Simulation summary

formula  symmetry  case  observed  theory  remark  result
Pt₄Ag₃  No. 146  -  -  EAM (force field)  -  lowest optical phonon at the zone centre (negative if imaginary) 88.56 cm⁻¹
MnGeO₄  No. 12  -  -  PBEsol+SOC  -  hole mass (harmonic mean over directions) 2.282 m_e; largest spin moment on one atom 2.782 μB; largest orbital moment on one atom, in size 0.015 μB
PbFBr  -  sheet, on the lattice of PbFI  -  HSE03  -  calculated band gap 3.76 eV
Sc₃Ag₃VTe₈  No. 166  -  -  HISS  -  density of states within about 0.4 eV of the Fermi level 0.343 states/eV per atom; spin polarisation near the Fermi level 17.46 %; largest spin moment on one atom 2.752 μB
RuGaF6  R-3  -  -  r2SCAN-L  -  magnetic moment 0.12 μB/atom
WRh₄Al₃  No. 139  -  -  DFT-PBEsol  -  formation energy -0.66 eV/atom
Ag4CuAuNb2Te8  I-4m2  -  -  DFT-HSE06  -  calculated band gap 1.70 eV
ordered Mg₀.₅Zn₀.₅O  No. 141  on the lattice of CdZnO2  Mg0.5Zn0.5O (alloy, P63mc): band gap 4.5 eV (film)  DFT-r2SCAN  -  calculated band gap 1.83 eV
YScZnIn  No. 131  -  -  r2SCAN+SOC  doubtful: it includes the strain energy of another functional's geometry  energy relative to the F-43m order 18.54 meV/atom
Co₃Pt₂Pd₅  No. 123  -  -  DFT (LDA)  -  density of states within about 0.2 eV of the Fermi level 1.094 states/eV per atom; spin polarisation near the Fermi level -51.11 %; largest spin moment on one atom 1.926 μB
Pb₃ZrTiRuO₉  No. 38  +2.4% biaxial strain in the (100) plane, other dimensions held  -  DFT-r2SCAN  -  magnetic moment 0.13 μB/atom
C₅H₅FBrN  No. 11  at 1.5 GPa  -  PET-OMat-S+D3(BJ) (machine-learned potential)  -  volume 10.9 Å³/atom
Au2Pb  Fd-3m  -1.5% biaxial strain in the (001) plane, other dimensions held  -  DFT-r2SCAN  without LO-TO splitting  highest zone-center phonon 188 cm-1
Co7Sn  Fm-3m  -  -  PET-OMat-S (machine-learned potential)  -  shear modulus (Hill average) 73.24 GPa; Young's modulus (Hill average) 190.5 GPa; elastic constant C11 214.8 GPa; elastic constant C12 131.5 GPa; elastic constant C44 106.9 GPa; Poisson's ratio (Hill average) 0.301
ZrTeSe4  C2/m  +3% biaxial strain in the (100) plane, other dimensions held  -  v2-sregTM  -  hole mass (harmonic mean over directions) 0.209 m_e
SrScAgTe₃  No. 11  -  -  DFT-r2SCAN  -  bulk modulus 39 GPa
K₄Au₂PBi  No. 38  -2% uniaxial strain along [100]  -  DFT-r2SCAN  -  electron effective mass 0.35 m_e
Ti₃Ni₃PtP₄  No. 8  -  -  DFT-r2SCAN  -  volume 15.1 Å³/atom
Ni₂Cu₃In₅  No. 156  -  -  AM05  -  calculated band gap 0.00 eV
PtSbSe  No. 156  -  -  PET-OMAD-S (machine-learned potential)  without LO-TO splitting  highest zone-center phonon 173 cm-1
AgCrP₂S₆  No. 13  -1.2% uniaxial strain along [001]  -  rev-vdW-DF2  not the ground state; doubtful  hole mass (harmonic mean over directions) 1.942 m_e
BaAl₂TiO₆  No. 146  R3 order with 67% unlike pairs  -  rigid-ion Morse (force field)  -  transverse speed of sound in a polycrystal 3.227 km/s; elastic Debye temperature 448.2 K
CsRb₂RhO₄  No. 119  -  -  vdW-DF2  -  volume 22.2 Å³/atom
Rh₇Ag  No. 225  +1.2% biaxial strain in the (001) plane  -  HSEsol  -  volume 13.7 Å³/atom